Simulation summary

## YGe₃ [Cmcm]
DFT-LDA results
calculated energy band gap: 0.00 eV

## AgRbI₂ [P3̄m1], at 2 GPa
PET-MAD-S 1.6 (machine-learned potential) results
volume per atom: 34.4 Å³/atom

## In₄CuAg₃ [Pmm2]
r²SCAN results
DOS within ~0.2 eV of EF: 0.324 states/eV per atom

## MnCoNi2 [Pmmm], -2% uniaxial strain along [100]
GGA-PBEsol results
distance from Co to its farthest first-shell neighbor: 2.466 Å
mean strain normal to the load axis: 0.468 %

## PbSi₂N₄ [I4̄2d]
DFT-LDA results
effective mass of electrons: 0.29 m₀

## W₄Ta [C2/m], -1.2% biaxial strain in the (001) plane
PET-OMat-S (machine-learned potential) results
volume per atom: 16.3 Å³/atom

## Co₃SSe₂ [P4/nmm]
rev-vdW-DF2 results
remark: doubtful
DOS within ~0.4 eV of EF: 0.974 states/eV per atom
spin polarization near the Fermi level: 13.78 %

## corundum-type titanium(III) oxide, +3% biaxial strain in the (0001) plane
GFN1-xTB (tight binding) results
DOS within ~0.2 eV of EF: 1.852 states/eV per atom
strain energy per atom: 13.78 meV per atom
mean biaxial stress (tension positive): 7.307 GPa

## In3Ga4As7 [R3m]
PET-OMAD-S (machine-learned potential) results
elastic constant C44: 25.61 GPa

## PbCdTe2 [I4/mcm], at 1.5 GPa
r²SCAN results
lattice parameter a: 7.995 Å
c: 7.394 Å
density: 8.078 g cm⁻³
avg. NN distance rNN: 3.008 Å
d_min(Pb–first shell): 3.437 Å
distance from Pb to its farthest first-shell neighbor: 3.998 Å

## t-zirconium dioxide
DFT-LDA results
volume per atom: 10.9 Å³/atom
experiment: volume 11.16 Å³/atom (diffraction)

## Nb₂Si₃C₅ [R3m]
GGA-PBEsol results
DOS within ~0.2 eV of EF: 0.375 states/eV per atom

## Lu4O3Se3 [Cm]
GGA-PBE results
mh* (harmonic average over directions): 0.463 m₀

## Cr7MoN8 [Cm], +1.5% biaxial strain in the (001) plane
GGA-PBE results
remark: doubtful
volume per atom: 8.6 Å³/atom

## Al₂Se₃ (aluminum selenide) [R3]
SevenNet-0 (machine-learned potential) results
volume per atom: 25.5 Å³/atom
experiment: Al2Se3 (Cc): volume 24.63 Å³/atom (diffraction)

## petedunnite (CaZnSi2O6) [C2/c], +0.75% shear strain between [100] and [010]
GGA-PBEsol results
mh* (harmonic average over directions): 2.409 m₀
strain energy per atom: 0.098 meV per atom
shear stress: 0.386 GPa